At the PET-OMAD-S (machine-learned potential) level, alpha′-InAg3 (+0.5% uniaxial strain along [111]) shows a V/N of 18 Å3/atom. Experimentally, unstrained InAg3 (Pm-3m) has a volume of 17.79 Å³/atom (diffraction).
According to DD-RSH-CAM, AlSiCN (P3m1, #156) has a theoretical direct gap Eg,dir of 5.707 eV.
According to r2SCAN, Bi6Sn4AuAg (P1, #1) has a ρ_calc of 7.536 g/cm3, a mean nearest-neighbor separation of 2.829 Å, a lattice constant a of 8.131 Å, a b-axis lattice constant of 8.183 Å, a c of 8.206 Å and an average bond length from Ag to its 4 closest atoms of 2.801 Å.
At the SevenNet-l3i5+D3(BJ) (machine-learned potential) level, SOBr2 (P21/m, #11) shows a heat of formation of -0.6 eV atom⁻¹.
According to vdW-DF3-opt2, ScYLa2O6 (P-6m2, #187) has a V/N of 20 Å3/atom.
At the r2SCAN level, Zn2SnS2Se (P3m1) shows a heat of formation of -0.6 eV atom⁻¹.
At the PBEsol level, VSrF6 (R-3m, #166) shows a net magnetic moment μ of 0.1 μB per atom.
According to r2SCAN, phi-In2Ag (I4/mcm, #140) (-4.5% biaxial strain in the (110) plane, other dimensions held) (remark: without LO-TO splitting) has a maximum zone-center phonon frequency (no LO-TO splitting) of 213 1/cm.
At the r2SCAN level, BiSc2S4 (C2/m, #12) shows a ρ_calc of 4.167 g/cm3, a mean nearest-neighbor separation of 2.598 Å, a lattice constant a of 14.85 Å, a b-axis lattice constant of 3.620 Å, a c of 6.589 Å and a conventional unit cell angle β of 106.1 degrees.
According to PBEsol, MgLaNi2Ga2 (P-3m1) has a V/N of 18 Å3/atom.
At the AM05 level, CoMnP4 (P2/m, #10) shows an average DOS within approximately ±0.2 eV of the Fermi level of 0.369 states/eV per atom, a spin polarization P close to the Fermi level of -31.53 % and a maximum local spin moment of 0.501 μB.
According to MACE-MPA-0 (machine-learned potential), TaNb6Ag (Pm-3) (remark: without LO-TO splitting) has a maximum zone-center phonon frequency (no LO-TO splitting) of 215 1/cm.